Computed values

With r2SCAN meta-GGA, we obtain for Mn₅Ru₃ (Pmmm, No. 47) a magnetization of 1.13 T and a spin polarization at the Fermi level of 70 %. With r2SCAN meta-GGA, we obtain for Nb₂MoO₈ (P1, No. 1) a volume of 14.1 Å³ per atom. Calculations on K₄TcO₄ (C2/m, No. 12) with r2SCAN meta-GGA yield an E above hull of 31 meV atom⁻¹, an E_coh per atom of 3.87 eV/atom and a density ρ of 3.06 g/cm3. Calculations on RhSe₄ (P2₁/c, No. 14) with r2SCAN+rVV10 yield a C44 of 32.4 GPa, a C55 of 7.4 GPa, a C66 of 6.7 GPa, a C15 of 2.3 GPa, a C25 of 0.8 GPa and a C35 of 0.7 GPa. With r2SCAN+U+rVV10, we obtain for CrBr₂·2H₂O (C2/m, No. 12) a Cr-site V_zz of 4.80 ×10²¹ V/m², an asymmetry parameter η of the Cr EFG tensor of 0.58, a modulus of the chromium nuclear quadrupole coupling e²Qq/h of 17.4 MHz, a highest Cr NQR frequency of 9.18 MHz, an O-site V_zz of -16.3 ×10²¹ V/m² and an asymmetry parameter η of the O EFG tensor of 0.55. Calculations on Co₃PdSe₈ (C2/m, No. 12) with r2SCAN+rVV10 yield a L* value of 77, a CIE a* of 0.00, a yellowness (b*) of -1 and a CIELAB chroma C* of 1. Calculations on Nb₂CoAl₃ (P6₃/mmc, No. 194) with r2SCAN meta-GGA yield a volume of 14.8 Å³ per atom. With r2SCAN meta-GGA, we obtain for CaCu₂AlSi (Imm2, No. 44) an unscreened intraband plasma energy of 5.57 eV, a smallest eigenvalue of the unscreened plasma frequency tensor of 4.75 eV, a position of the lowest plasmon resonance of 14.47 eV, an α_s (opaque sample) of 43 %, a luminous transmittance of a 10 nm thick film of 31 % and a hyperbolic bandwidth of 0.00 eV. Calculations on Cr3CoIr12 (P4/mmm) with r2SCAN meta-GGA yield a distance between the nearest cobalt and iridium atoms of 2.68 Å, a NN Ir–Ir separation of 2.68 Å and a distance between the nearest chromium and iridium atoms of 2.69 Å. Calculations on MnTiS₄ (P2/m, No. 10) with r2SCAN+rVV10 yield a C11 of 138 GPa, a C12 of 24.5 GPa, a C13 of 12.7 GPa, a C22 of 153 GPa, a C23 of 12.1 GPa and a C33 of 36.4 GPa. Calculations on K₂TlBiCl₆ (R3, No. 146) with r2SCAN shifted to the HSE06 gap + SOC yield a RI (long-wavelength limit) of 1.88, a high-frequency dielectric constant of 3.55, a refractive index at 589 nm of 1.99, a Δn (long-wavelength limit) of 0.015, a birefringence value (Δn) at λ = 589 nm of 0.018 and a direct absorption edge (α = 1 μm⁻¹) of 2.71 eV. With r2SCAN meta-GGA, we obtain for TlHgAs3S6 (P21/c) a volume of 26.4 Å³ per atom. When TlHgAs3S6 (P21/c) is measured, the volume is 24.63 Å³/atom (diffraction).